DFT results

According to PBE+D3(BJ), ordered SnS$_{1.5}$Se$_{0.5}$ in P3m1 (biaxial ε$_{∥}$ = +1%, (0001) plane) has a lattice constant a of 3.746 Å, a lattice constant c of 11.66 Å, a density of 4.834 g/cm³, a mean distance to the nearest neighbour of 2.622 Å, a shortest distance from Sn to its first shell of neighbours of 2.602 Å and a longest distance from Sn to its first shell of neighbours of 2.698 Å. At the GGA-PBEsol level, RuCa$_{2}$O$_{4}$ in Cmce (-1.5% [010] uniaxial strain) shows a longest distance from O to its first shell of neighbours of 2.254 Å and a mean transverse strain of 0.555 %. At the GGA-PBEsol level, GaInPSb in R3m (biaxial ε$_{∥}$ = -1%, (0001) plane) shows a strain normal to the (0001) plane of 0.603 %. According to PET-OMat-S (machine-learned potential), NiCdAg$_{3}$Se$_{4}$ in P$\bar{4}$3m has a formation energy of -0.06 eV per atom. At the r2SCAN meta-GGA level, Ag$_{3}$P in Pmm2 shows a density of states within about 0.2 eV of the Fermi level of 0.267 states/eV per atom. According to mBJ, TaSbO$_{5}$ in Amm2 has a mean electron effective mass of 0.54 electron masses. At the r2SCAN meta-GGA level, AgLi$_{2}$ in P6/mmm (remark: without LO-TO splitting) shows a highest zone-center phonon frequency of 398 cm⁻¹. According to PBE+D3(BJ), AlBNSb in P-6m2 (remark: without LO-TO splitting) has a highest zone-center phonon frequency of 937 cm⁻¹. At the vdW-DF-C09 level, Na$_{2}$O in Pn$\bar{3}$m shows a volume of 21.1 Å³ per atom. In experiments on Na2O (Fm-3m), the volume is 14.25 Å³/atom (diffraction). At the r2SCAN meta-GGA level, Ag2InCrF7 in Imma shows a net magnetic moment of 0.34 μB per atom. According to PET-OMAD-S (machine-learned potential), In2PAs in R3m (-1.2% biaxial strain in the (0001) plane) has an energy relative to the unstrained cell of 2.929 meV/atom and a mean in-plane stress, positive in tension of -1.507 GPa. According to PW91, hexagonal diamond Si has a calculated smallest direct gap of 1.000 eV. Measurements on Si (phase not stated) find a smallest direct gap of 3.4 eV (4.2 K, at the Γ point). At the MACE-MPA-0+D3(BJ) (machine-learned potential) level, β-InSe ((0001)-plane biaxial strain: +1.5%, cell clamped out of plane) shows an energy relative to the unstrained cell of 3.792 meV/atom and a mean in-plane stress, positive in tension of 1.279 GPa. According to PBE+D3(BJ), VI$_{2}$ in P$\bar{3}$m1 has a hole mass (harmonic mean over directions) of 1.549 m_e, a shear modulus (Hill average) of 13.40 GPa, a Young's modulus (Hill average) of 33.62 GPa, an elastic constant C11 of 63.84 GPa, an elastic constant C12 of 17.10 GPa and an elastic constant C13 of 10.33 GPa. According to GGA-PBE, Ba2ZrPbO6 in Fm-3m (+1.5% biaxial strain in the (111) plane, other dimensions held) has a mean electron effective mass of 0.36 electron masses. At the GGA-PBEsol level, TiWO$_{4}$ in Pmn2$_{1}$ (biaxial ε$_{∥}$ = -2%, (001) plane) shows a volume of 10.6 Å³ per atom. According to rSCAN, ZrO2 in P42/nmc has a calculated band gap of 4.64 eV. In experiments on ZrO2 (P42/nmc), the band gap is 5.8 eV (tetragonal). According to rSCAN, PtRu$_{3}$ in Pm$\bar{3}$m (in the Fe$_{3}$Pt lattice) has a calculated band gap of 0.00 eV. At the GGA-PBE level, GaCoDy in Pnma shows a formation energy of -0.50 eV per atom. According to GGA-PBE, Ni$_{8}$CoFe$_{2}$Mn in C2/m (+1% [100] uniaxial strain) has a volume of 11.2 Å³ per atom. According to MACE-MPA-0 (machine-learned potential), VZr$_{2}$N$_{3}$ in C2/m (biaxial ε$_{∥}$ = +1%, (001) plane) has an energy relative to the unstrained cell of 3.106 meV/atom and a mean in-plane stress, positive in tension of 4.270 GPa. At the rVV10 level, CrBr$_{2}$ in C2/m (remark: not the ground state) shows a volume of 27.1 Å³ per atom. According to GFN1-xTB (tight binding), ZrGeSi4N8 in Pm (-2.4% biaxial strain in the (001) plane) (remark: doubtful) has a hole mass (harmonic mean over directions) of 2.227 m_e. At the r2SCAN meta-GGA level, MoW$_{2}$Nb in Pm (at a pressure of 4 GPa) shows a lattice constant a of 2.750 Å, a lattice constant b of 4.491 Å, a lattice constant c of 5.284 Å, a density of 14.38 g/cm³, a mean distance to the nearest neighbour of 2.745 Å and a shortest distance from Mo to its first shell of neighbours of 2.743 Å. At the GGA-PBE level, HfGeO4 in Cmmm (+3% biaxial strain in the (001) plane, other dimensions held) shows an energy relative to the unstrained cell of 24.91 meV/atom and a mean in-plane stress, positive in tension of 10.53 GPa. According to GGA-PBEsol, Ge5Si3 in P3m1 (+3.6% uniaxial strain along [1-100]) has a mean transverse strain of -0.658 %. At the r2SCAN meta-GGA level, famatinite-type Cu$_{3}$AsSe$_{4}$ shows a density of states within about 0.2 eV of the Fermi level of 0.258 states/eV per atom. At the vdW-DF-C09 level, ZnHgSSe in P3m1 (biaxial ε$_{∥}$ = -0.5%, (11$\bar{2}$0) plane) shows a volume of 24.1 Å³ per atom. At the BLYP level, a sheet of PtSSe (biaxial in-plane strain ε = +3%) shows an ionization potential of 5.66 eV. At the HSE06@PBE level, Ga5InN6 in P3m1 (-0.5% biaxial strain in the (0001) plane) shows a calculated smallest direct gap of 1.935 eV. At the vdW-DF-cx level, ZnCd$_{3}$Te$_{2}$Se$_{2}$ in Amm2 (-3.6% [001] uniaxial strain) shows a volume of 29.4 Å³ per atom. According to r2SCAN+rVV10, NbW3S8 in Pmm2 has a density of states within about 0.4 eV of the Fermi level of 0.246 states/eV per atom.